Compound & Space group & Case & expt. & Method & Remark & Result \\
\hline
Al2 As1 Ga1 In1 P3 & Cm & - & - & PET-OMat-S (machine-learned potential) & - & formation energy -0.4 eV per atom \\
Ag1 Cu1 Sc2 Se4 & I$\bar{4}$2m & - & - & HISS+SOC & - & electron effective mass 1.25 electron masses \\
FeCo3Ni2 & P2/m & - & - & mTASK & - & magnetic moment 1.7 μB per atom \\
rubidium hydrosulfide & Cmcm & at 3 GPa, started as Cmcm & - & PET-OMat-S (machine-learned potential) & - & volume 22 Å³ per atom \\
C1 Si7 & Amm2 & - & - & r²SCAN & - & lattice constant a 3.647 Å; lattice constant b 7.360 Å; lattice constant c 10.40 Å; density 2.481 g/cm³; mean distance to the nearest neighbour 2.144 Å; shortest distance from C to its first shell of neighbours 1.995 Å \\
ordered Si$_{2.5}$Ge$_{1.5}$C & Cm & - & - & PET-OMat-S (machine-learned potential) & - & volume 16 Å³ per atom \\
O2 Rb2 Sr1 & P$\bar{3}$m1 & - & - & r²SCAN & - & formation energy -1.8 eV per atom \\
MgCd3Te4 & I-42m & - & - & mTASK & - & calculated smallest direct gap 2.700 eV \\
Hf1 Mo1 Pt1 S6 & P3m1 & - & - & BEEF-vdW & - & density of states within about 0.2 eV of the Fermi level 0.186 states/eV per atom \\
Al2 B3 N5 & R3m & - & - & r²SCAN+D3(BJ) & - & volume 8 Å³ per atom \\
indium nitride & F$\bar{4}$3m & -1.2% uniaxial strain along [111] & unstrained InN (P63mc): volume 15.39 Å³/atom (diffraction) & r²SCAN+D4 & - & volume 15 Å³ per atom \\
AsSe2S3F & P1 & - & - & GW (G0W0@r²SCAN) & - & calculated smallest direct gap 2.154 eV \\
yttrium orthoaluminate & P3m1 & -1% biaxial strain in the (0001) plane & unstrained YAlO3 (Pnma): refractive index 1.938 (at 589 nm) & HSE06+BSE & - & refractive index at 589 nm with excitons 2.010 \\
Hf1 In1 Zr1 & P4/nmm & - & - & r²SCAN & - & lattice constant a 4.210 Å; lattice constant c 7.827 Å; density 9.204 g/cm³; mean distance to the nearest neighbour 2.993 Å; shortest distance from Hf to its first shell of neighbours 2.977 Å; longest distance from Hf to its first shell of neighbours 3.346 Å \\
tellurium & R$\bar{3}$ & at 0.5 GPa & Te (P3221) at ambient pressure: highest zone-centre phonon 142 cm⁻¹ (Raman) & GGA-PBEsol & without LO-TO splitting & highest zone-center phonon 126 cm⁻¹ \\
α-quartz GeO2 & P3121 & - & band gap 6.6 eV (hexagonal, quartz type) & LAK & - & calculated band gap 4.3 eV \\
HfOsCoGa & F-43m & on the lattice of HfFeCoGa & - & GGA-PBEsol & - & magnetic moment 0.0 μB per atom \\
As2 Ba2 O1 Zn2 & I4/mmm & - & - & HSE & - & calculated band gap 0.0 eV \\
Be1 Ge2 Sb4 Zn1 & I$\bar{4}$ & - & - & SevenNet-l3i5 (machine-learned potential) & - & formation energy 0.0 eV per atom \\
CsRbO & F-43m & - & - & PET-MAD-S 1.6 (machine-learned potential) & - & volume 28 Å³ per atom \\
Ti3TaAl2C2 & P3m1 & - & - & WC & - & volume 14 Å³ per atom \\
Lu10CuAu & I4/mmm & - & - & GGA-PBEsol & - & volume 25 Å³ per atom \\
Pt1 Rh1 Sn1 Zn1 & Pmmm & - & - & BLYP & - & formation energy -0.3 eV per atom \\
Au2 Pd2 Sn1 & I4/mmm & - & - & PET-OMAD-S (machine-learned potential) & - & elastic constant C44 39.70 GPa; Poisson's ratio (Hill average) 0.446 \\